Calculated properties

AgRuLa3 (space group No. 62) by r2SCAN → atomic volume 29.7 Å3/atom
SrBeNpN3 (space group P21/m) by r2SCAN → atomic volume 14.5 Å3/atom
CuRhSrH6 (space group No. 149) by r2SCAN → atomic volume 10.3 Å3/atom
ThSr3Te7 (space group No. 44) by r2SCAN+rVV10 → atomic volume 35.3 Å3/atom
Ga5ZnNi6 (space group No. 65) by r2SCAN → atomic volume 11.9 Å3/atom
LaPdZn4 (space group Pmma) by r2SCAN → atomic volume 18.8 Å3/atom
Sc2FeCo3 (space group P63/mmc) by r2SCAN → atomic volume 14.0 Å3/atom
Au4CuMg2La (space group No. 166) by r2SCAN → atomic volume 19.8 Å3/atom
Ca6S5 (space group C2/m) by r2SCAN+rVV10 → atomic volume 24.7 Å3/atom
NiMgP2O7 (space group No. 2) by r2SCAN+U → atomic volume 10.8 Å3/atom
Rb3Li3As2 (space group R-3m) by r2SCAN+rVV10 → atomic volume 30.4 Å3/atom
Ti3Cd2O8 (space group No. 12) by r2SCAN → atomic volume 12.0 Å3/atom
Cs5AgPoO2 (space group P4/mmm) by r2SCAN+rVV10 → atomic volume 38.6 Å3/atom
Sc3PdAl3Ge2 (space group P-62m) by r2SCAN → atomic volume 17.5 Å3/atom
ZnRu2Ti3 (space group No. 123) by r2SCAN → atomic volume 14.7 Å3/atom
potassium strontium vanadate (KSrVO4) (space group No. 19) by r2SCAN → atomic volume 15.4 Å3/atom [measured: volume = 15.72 Å³/atom (diffraction)]
Gd2O2BrCl (space group P4mm) by r2SCAN+rVV10 → atomic volume 18.4 Å3/atom
Ga2Zn15Mg2 (space group No. 166) by r2SCAN → atomic volume 15.5 Å3/atom
AgTiZr2O (space group No. 123) by r2SCAN → atomic volume 16.5 Å3/atom
Pt3Ga2Sb (space group Cmcm) by r2SCAN → atomic volume 18.1 Å3/atom
WV3Nb (space group No. 12) by r2SCAN → atomic volume 14.8 Å3/atom
MgEr2Ge2 (space group No. 127) by r2SCAN → atomic volume 21.6 Å3/atom
Sb2O5 (space group Cmcm) by r2SCAN → atomic volume 13.7 Å3/atom [measured: Sb2O5 (C2/c): volume = 11.37 Å³/atom (diffraction)]
AuBa4Si22 (space group No. 40) by r2SCAN → atomic volume 20.8 Å3/atom